Sb2Se2Te (space group R3m) was studied in PBE+D3(BJ), where its unit-cell edge length a equals 4.107 Å, its cell length c equals 28.60 Å, its density equals 6.308 g cm⁻³, its nearest-neighbor distance averaged over all atoms equals 2.909 Å and its average interlayer distance d equals 9.534 Å. When it is measured, a = 4.112, c = 29.495 Å (diffraction).
hcp Al (space group P63/mmc) was studied in LDA (remark: doubtful), where its DOS within ~0.4 eV of EF equals 0.445 states/eV per atom.
Sr substituting for Y in rock-salt YSb (space group Fm-3m) (1 in 16) was studied in PBE, where its DOS within ~0.4 eV of EF equals 0.176 states/eV per atom.
Mercury on the gallium site in Al3GaO6 (space group R3) (1 in every 4 substituted) was studied in MACE-MPA-0 (machine-learned potential), where its substitutional energy equals 6.01 eV.
The (100) surface of Zr3Ga2 (space group P4/mbm) (film thickness 3.6 Å) was studied in r2SCAN, where its WF equals 3.86 eV.
Within rSCAN, YScIn2Al2N6 (space group C2) is found to have a calculated E_gap of 2.01 eV.
Lithium on the zinc site in Mg3ZnO4 (space group Pm-3m) (1 in every 8 substituted) was studied in PBEsol, where its calculated largest energy gap near the Fermi level equals 2.710 eV and its calculated highest occupied to lowest unoccupied eigenvalue gap equals 0.000 eV.
Within PBE, the (100) surface of TiPtSi2 (space group Pmn2_1) (film thickness 4.0 Å) (remark: doubtful: it includes the strain energy of another functional's geometry) is found to have a surface energy per unit area of 1.11 J/m2.
Iron on the cobalt site (next to 6 Si and 2 Zr) in Zr3Co2Ni2Si5 (space group Pmm2) (1 in every 4 substituted) was studied in RPBE (remark: doubtful: it includes the strain energy of another functional's geometry), where its substitutional energy equals 0.47 eV.
Within rSCAN, IrTe2 (iridium ditelluride) (space group C2/m) (remark: doubtful: it includes the strain energy of another functional's geometry) is found to have an E_f of -0.35 eV/atom.
Within LDA, a two-dimensional crystal of Ge2MnTe4 (space group R3m) (2 monolayers) is found to have a magnetic moment per atom of 0.44 μB/atom.
Within PBEsol, Sn2CGe (space group P6_3mc) is found to have an E_f of 0.65 eV/atom.
A neutral Sn-on-Te antisite (site 2 of 2) in Sn2SSeTe2 (space group P3m1) (24-atom cell) was studied in SCAN, where its DOS within ~0.4 eV of EF equals 0.409 states/eV per atom.
Within PBEsol, scheelite-type lead tungstate (space group I4_1/a) is found to have a calculated E_gap of 3.20 eV. In the lab, it shows a band gap of 3.9 eV (scheelite).
Within HSE06, the (11-20) surface of SnGe2S3 (space group P3m1) (7.7 Å film) is found to have an EA of 3.67 eV.
Within HSE06, a (10-10) film of Li3LaBi2 (about 12 Å thick, with Cu for the outermost Li) (remark: doubtful: the step to a band edge, which was taken from another method's bands, may not hold here) is found to have a calculated lowest direct band-gap energy E_dir of 0.452 eV.